scheelite-type NaIO4: theory against experiment

Volume: experiment: 14.18 Å³/atom (diffraction) | calculated: DFT-LDA 12.82 Å³/atom; HSE 14.43 Å³/atom; PBE0 14.39 Å³/atom; PBE+D3 14.21 Å³/atom; optB88-vdW 14.47 Å³/atom; PET-OMAD-S+D3(BJ) (machine-learned potential) 13.77 Å³/atom; GGA-PBE 15.01 Å³/atom; r²SCAN 13.94 Å³/atom; GGA-PBEsol 13.93 Å³/atom; HSE06+D3 13.49 Å³/atom; RPBE 16.91 Å³/atom; PBEsol+D3 13.64 Å³/atom; r2SCAN+D3 13.59 Å³/atom; r2SCAN+D4 13.66 Å³/atom
Static dielectric constant: experiment: 6.3 (scheelite structure, polycrystal, 298 K) | calculated: r2SCAN+D4 8.11; r2SCAN+rVV10 8.09; revPBE+D3 8.36; DFT-LDA 10.2; HSEsol 8.32; GGA-PBE 9.287; GGA-PBEsol 9.27; B3LYP 9.45; PBE+D3 8.72; HSE 8.49; PBE0 8.43; r2SCAN0 7.69; BLYP 11.7; r²SCAN 8.1
Formation energy: experiment: -429.3 kJ/mol, or -0.7416 eV/atom (formation enthalpy, 298.15 K); -429.28 kJ/mol, or -0.74153 eV/atom (formation enthalpy, 298 K); -429 kJ/mol, or -0.741 eV/atom (formation enthalpy, 298 K) | calculated: GGA-PBEsol -0.732 eV/atom; r2SCANh -0.657 eV/atom; r2SCAN, corrected for spin-orbit coupling -0.677 eV/atom; HSE -0.548 eV/atom; MACE-MPA-0 (machine-learned potential) -0.843 eV/atom; BLYP -0.541 eV/atom; revPBE+D3 -0.629 eV/atom; DFT-LDA -0.866 eV/atom; r2SCAN+rVV10 -0.746 eV/atom; PBE0 -0.554 eV/atom; r2SCAN0 -0.611 eV/atom; r2SCAN+D4 -0.729 eV/atom; GGA-PBE -0.598 eV/atom; r²SCAN -0.69 eV/atom